Compound & Space group & Case & Functional & Remark & Result & experiment \\
\hline
Li2AsBiO6 & R3, rhombohedral & - & PET-OMAD-S+D3(BJ) (machine-learned potential) & - & second-order elastic constant C44 18.35 GPa; VRH Poisson's ratio 0.297; polycrystalline P-wave velocity 4.662 km/s; transverse wave speed cT in a polycrystalline solid 2.505 km/s; Debye temperature from elastic wave velocities 378.6 K & - \\
yttrium oxyorthogermanate & C2/c, monoclinic & -0.8% (001) biaxial strain & PET-OMAD-S (machine-learned potential) & - & strain energy 1.153 meV atom⁻¹; mean in-plane stress σ∥ (positive = tensile) -1.672 GPa & - \\
1T-TiSSe & P3m1, trigonal & - & PBEsol & - & DOS within ~0.2 eV of EF 0.239 states/eV per atom; average vF 3.580 10⁵ m/s & - \\
BaSrRu2O6 & Imm2, orthorhombic & +1.6% (001) biaxial strain & MACE-MPA-0 (machine-learned potential) & - & volume per atom 13.2 Å³/atom & - \\
TaMo5 & P2/m, monoclinic & - & SCAN & - & theoretical electronic band gap 0.00 eV & - \\
titanium aluminide & P-6m2, hexagonal & at a pressure of 12 GPa & MEAM (force field) & - & volume per atom 15.4 Å³/atom & - \\
PdAu2Cu & P3m1 & at 8 GPa & PBEsol & - & DOS within ~0.2 eV of EF 0.394 states/eV per atom & - \\
LaBa2NbO6 & P4/mmm & - & MS2 & doubtful: it includes the strain energy of another functional's geometry & ΔEf -2.97 eV atom⁻¹ & - \\
MgZnSi2O6 & C2/c & +1.5% shear strain between [100] and [010] & PBE & doubtful: the cell may not be fully relaxed & theoretical electronic band gap 4.33 eV & - \\
SrHgAsBr & Pmm2 & - & PBE & - & lowest optical phonon frequency at Γ (imaginary shown as negative) 37.77 cm⁻¹ & - \\
Ni3Cu3Sn2 & Pmm2, orthorhombic & +1% (100) biaxial strain & PET-OMat-S (machine-learned potential) & - & volume per atom 13.7 Å³/atom & - \\
KSrCO3F & P-6m2 & +2% biaxial strain in the (0001) plane & PBEsol & - & strain energy 4.620 meV atom⁻¹; mean in-plane stress σ∥ (positive = tensile) 2.241 GPa & - \\
half-Heusler TaFeSb & - & - & PBE+U & - & volume per atom 17.3 Å³/atom & - \\
anti-CdCl2-type caesium oxide & R-3m, rhombohedral & +2.4% (0001) biaxial strain & PBEsol & - & theoretical electronic band gap 0.83 eV & unstrained Cs2O (R-3m): band gap 2.0 eV \\
Fe6CoNi & Amm2 & - & vdW-DF & doubtful: it includes the strain energy of another functional's geometry & ΔEf 0.05 eV atom⁻¹ & - \\
TlGaBi2 & P4/mmm, tetragonal & -1% (001) biaxial strain & PBEsol & doubtful & DOS within ~0.2 eV of EF 0.457 states/eV per atom; average vF 6.364 10⁵ m/s; strain energy 1.048 meV atom⁻¹ & - \\
Sb2WO6 & Aea2 & -1% biaxial strain in the (010) plane & PBEsol & - & distance from antimony to the furthest atom in its first coordination sphere 2.340 Å; strain component in the direction normal to (010) 1.572 % & - \\
Cu3Au-type Pt3Ni & - & +1% (001) biaxial strain & PBE & - & volume per atom 14.7 Å³/atom & - \\
CsKO & F-43m & +1.6% biaxial strain in the (111) plane & PBE0 & - & theoretical smallest direct gap 4.517 eV & - \\
LaRu3Si2 & P6/mmm, hexagonal & - & PET-MAD-S 1.6 (machine-learned potential) & - & ΔEf -0.68 eV atom⁻¹ & - \\
TiSi2O6 & C2 & +0.75% biaxial strain in the (001) plane & RPBE & - & hole effective mass (harmonic mean over directions) 3.040 m_0; strain energy 0.344 meV atom⁻¹; mean in-plane stress σ∥ (positive = tensile) 0.498 GPa & - \\
Pb3ZnS4 & R-3m, rhombohedral & - & MACE-MPA-0 (machine-learned potential) & without LO-TO splitting & highest Γ-point phonon frequency 265 cm⁻¹ & - \\
NbV4Si3 & I4/mcm, tetragonal & +1.2% (001) biaxial strain & PBEsol & - & theoretical electronic band gap 0.00 eV & - \\
Zr4MoN5 & R-3m & - & PBEsol & - & volume per atom 11.4 Å³/atom & - \\
lithium metaarsenite & P4mm, tetragonal & in the LiSbO2 lattice & HSE06@PBE & - & theoretical electronic band gap 2.22 eV & - \\
Cu3SbSe4 & R3m, rhombohedral & at a pressure of 4.5 GPa & PBE & - & DOS within ~0.2 eV of EF 0.542 states/eV per atom & - \\
zinc blende cadmium telluride & F-43m, cubic & uniaxially strained by -4.5% along [111] & PET-MAD-S 1.6 (machine-learned potential) & - & lowest optical phonon frequency at Γ (imaginary shown as negative) 138.5 cm⁻¹ & - \\
CoIrCuAl & I-4m2, tetragonal & - & LDA & doubtful: it includes the strain energy of another functional's geometry & ΔEf -0.21 eV atom⁻¹ & - \\
NiAs-type CrSb & P63/mmc & +1.2% biaxial strain in the (10-10) plane & PBEsol & - & theoretical electronic band gap 0.00 eV & unstrained CrSb (P63/mmc): band gap 0 eV (a metal, no gap) \\
WSnSeTe3 & P3m1 & - & PBE+D3(BJ) & - & DOS within ~0.2 eV of EF 0.360 states/eV per atom & - \\
W3MoS8 & P-6m2, hexagonal & -4.5% (0001) biaxial strain, out-of-plane dimension fixed & PBE0@PBE & - & theoretical smallest direct gap 3.272 eV & Mo0.25W0.75S2 (alloy, P63/mmc): optical gap 1.9 eV (1 layer, reflectance contrast at room temperature) \\
Mo2Co & Fm-3m & at 6 GPa & LDA & - & a 5.589 Å; density 9.543 g cm⁻³; average distance from each atom to its closest neighbor 2.420 Å; shortest center-to-vertex distance in the Mo coordination polyhedron 2.420 Å; distance from molybdenum to the furthest atom in its first coordination sphere 2.420 Å; volume strain εV -2.332 % & - \\